Calculated properties

Calculations on BeGa2Te3Se in P1 with r2SCAN meta-GGA yield a hole eff. mass (directional harmonic avg.) of 0.285 m₀ and a frequency of the highest optical mode at Γ in the computed cell of 457.3 cm⁻¹.
With HSE06 hybrid DFT, we obtain for ZnGaPO in Pca21 a calculated band gap of 1.90 eV.
Calculations on AgSe₂O₅ in C2/c, no. 15 with SevenNet-0+D3(BJ) (machine-learned potential) yield an incompressibility of 17 GPa.
With rMS-RPBEl, we obtain for HfZrTi2As2 in I4mm (at 10 GPa) an atomic volume of 16.4 Å3/atom.
With PET-OMat-S (machine-learned potential), we obtain for Rb₂RuClBr₅ in I4mm, no. 107 a wavenumber of the lowest-lying optical phonon at the Brillouin zone centre (negative if imaginary) of 15.99 cm⁻¹.
Calculations on In₂Ti₂O₇ in C2/m, no. 12 (-1% biaxial strain in the (001) plane) with MACE-MPA-0 (machine-learned potential) yield a wavenumber of the lowest-lying optical phonon at the Brillouin zone centre (negative if imaginary) of 106.7 cm⁻¹.
With DFT (PBEsol), we obtain for BaSrBi₂S₅ in Cm, no. 8 (+1.2% shear strain between [100] and [010]) an ε_s of 38.0.
Calculations on La₂NiO₂ in I4/mmm, no. 139 with DFT (PBEsol) (remark: doubtful: the cell's symmetry or starting geometry may have kept it from a lower structure) yield a formation energy of -2.10 eV/atom.
Calculations on Sr₃CaAg₆In₂ in Pm, no. 6 with PET-OMat-S (machine-learned potential) yield an arithmetic mean of the Voigt and Reuss shear moduli of 12.84 GPa, an aggregate Young's modulus Y (VRH) of 34.76 GPa, a frequency of the highest optical mode at Γ in the computed cell of 144.8 cm⁻¹, a ΔE_mix vs. Cm Sr₂Ag₃In and Cm Ca₂Ag₃In of 1.883 meV/atom, a Poisson's ratio ν_H in the Hill approximation of 0.353 and a longitudinal wave velocity of the polycrystalline aggregate of 3.043 km s⁻¹.
Calculations on ZrCrN in P4/nmm with r2SCAN meta-GGA (remark: doubtful) yield a wavenumber of the lowest-lying optical phonon at the Brillouin zone centre (negative if imaginary) of 109.0 cm⁻¹.
Calculations on Ca₃ZnO₄ in Cmmm, no. 65 (-2.4% uniaxial strain along [001]) with MACE-MPA-0 (machine-learned potential) yield an energy relative to the unstrained structure of 3.449 meV/atom and a uniaxial stress (+ tensile, − compressive) of -3.683 GPa.
Calculations on TaCo4Al5 in P4/mmm with SevenNet-0 (machine-learned potential) yield a formation energy of -0.58 eV/atom.
Calculations on Mn₂Ge in P6₃/mmc, no. 194 (-0.5% biaxial strain in the (0001) plane) with DFT-LDA yield a net magnetic moment μ of 1.67 μ_B/atom.
Calculations on Sc₆Bi₂SbS₃ in C2/m, no. 12 with PET-MAD-S 1.6 (machine-learned potential) yield a S-wave velocity of the polycrystalline material of 2.881 km s⁻¹ and a Debye characteristic temperature from elastic data of 341.9 K.
With DFT (PBEsol), we obtain for LaEu3Fe4C4 in I4mm an incompressibility of 61 GPa.
With BEEF-vdW, we obtain for chalcopyrite MgSiP2 in I-42d (at 1.5 GPa) an atomic volume of 20.7 Å3/atom. In the lab, MgSiP2 (I-42d) at ambient pressure shows a volume of 20.65 Å³/atom (diffraction).
Calculations on La₃CoSb in Pm3̄m, no. 221 with r2SCAN-L yield an atomic volume of 29.6 Å3/atom.
Calculations on Sc3GaAl3Ge2 in P-62m with r2SCAN meta-GGA yield an atomic volume of 17.8 Å3/atom.
Calculations on Li₂Mg₂TlGaO₆ in C2, no. 5 (-0.75% biaxial strain in the (001) plane) with DFT (PBEsol) yield an energy relative to the unstrained structure of 1.005 meV/atom and an average in-plane stress (tensile positive) of -2.192 GPa.
With DFT (PBEsol), we obtain for ZnCdSSe in Cm, no. 8 (remark: doubtful) an ε_s of 10.0.
Calculations on ZnNiO2 in Pmmm with HSE06 hybrid DFT yield a net magnetic moment μ of 0.00 μ_B/atom.
With rMS-RPBEl, we obtain for rock-salt GaTe a DOS near E_F (about ±0.2 eV) of 0.392 states/eV per atom and an average Fermi velocity of 11.71 10⁵ m/s.
With r2SCAN meta-GGA, we obtain for PbCdSn₂Se₄ in P2/m, no. 10 (+1.6% biaxial strain in the (001) plane) a wavenumber of the lowest-lying optical phonon at the Brillouin zone centre (negative if imaginary) of -34.10 cm⁻¹.
With DFT-LDA, we obtain for CoCuPt8 in Cmmm (remark: doubtful: it includes the strain energy of another functional's geometry) a formation energy of 0.00 eV/atom.